Measurements on CoSb2O6 (P42/mnm) find an optical gap of 1.82 eV (powder, UV-visible spectroscopy). When tetragonal cobalt(II) antimonate (CoSb₂O₆) in P4₂/mnm is calculated with r²SCAN, the calculated E_gap is 0.08 eV. As measured, Ho (P63/mmc) has a shear modulus of 26.4 GPa (single crystal, Hill average of measured single-crystal constants), a Young's modulus of 65.2 GPa (hcp, 300 K), a Poisson's ratio of 0.231 (hcp, 300 K), a C11 of 76.5 GPa (single crystal), a C12 of 25.6 GPa (hexagonal, single crystal, 298 K) and a C13 of 21.5 GPa (hcp, 300 K). We ran LAK on hcp holmium in P6₃/mmc and found that its polycrystalline shear modulus G is 31.3 GPa, its effective isotropic Young modulus Y is 76.4 GPa, its isotropic Poisson's ratio is 0.221, its c11 is 89.8 GPa, its c12 is 33.2 GPa and its c13 is 17.3 GPa. We ran OFR2 on trigonal ZrSeS in P3m1 and found that its lattice parameter a is 3.709 Å and its c is 6.080 Å. When cubic lanthanum dihydride is calculated with r2SCAN+D4, the net spin moment is 0.00 μ_B/atom. Measurements on PbAlO(BO3) (Pnma) find a = 6.921, b = 5.713, c = 8.021 Å (295 K, powder neutron diffraction, on the paper's own axes). We ran vdW-DF2 on mullite-type PbAlO(BO₃) and found that its lattice parameter a is 6.997 Å, its b is 5.894 Å and its c is 8.380 Å. We ran HSE06 on cubic spinel zinc gallium oxide and found that its c33 is 271 GPa, its c44 is 121 GPa and its c66 is 121 GPa. In the lab, MnS (F-43m) shows a volume of 21.95 Å³/atom (diffraction). We ran OFR2 on β-manganese monosulfide in F4̄3m and found that its cell volume per atom is 20.0 Å^3/atom. When CdCr2Se4 (Fd-3m) is measured, a = 10.733 Å (single crystal, single-crystal X-ray diffraction). When spinel cadmium selenochromite in Fd3̄m is calculated with revPBE+D3 (remark: D3 may have made this false), the lattice parameter a is 10.637 Å. Experiment gives HgF2 (Fm-3m) a formation enthalpy of -421 kJ/mol (cubic). We ran B3LYP on HgF2 in Fm-3m and found that its formation energy per atom is -1.47 eV atom⁻¹. We ran HSE06 on orthorhombic Ba₃Tb₂P₄S₁₆ in Pbcn (geometry: r2SCAN) (remark: 4f levels left out) and found that its calculated E_gap is 3.38 eV. Experiment gives Eu3Sb4S9 (Pnma) a = 16.495, b = 4.031, c = 23.843 Å (diffraction, on the paper's own axes). We ran LDA on orthorhombic Eu₃Sb₄S₉ in Pnma and found that its lattice parameter a is 15.799 Å, its b is 3.927 Å and its c is 23.000 Å. Measurements on YbAs (Fm-3m) find a volume of 23.12 Å³/atom (diffraction). We ran PBE0 on B1 ytterbium monoarsenide and found that its cell volume per atom is 25.4 Å^3/atom. We ran optB88-vdW on hexagonal cupric selenide and found that its calculated E_gap is 0.00 eV. As measured, Mg3Al2Si3O12 (Ia-3d) has a = 11.459 Å (garnet, 298 K, X-ray diffraction). We ran r2SCAN+D3 on pyrope (Mg₃Al₂Si₃O₁₂) and found that its lattice parameter a is 11.409 Å. We ran r2SCAN with its own U and V on tetragonal Cs₂PdSe₈ in I4₁/acd (using the r2SCAN-rVV10 relaxed structure) and found that its calculated E_gap is 1.58 eV. Experimentally, MnV2O4 (Fd-3m) has a = 8.522 Å (cubic spinel, 298 K). We ran LAK on MnV2O4 in Fd-3m and found that its lattice parameter a is 8.577 Å.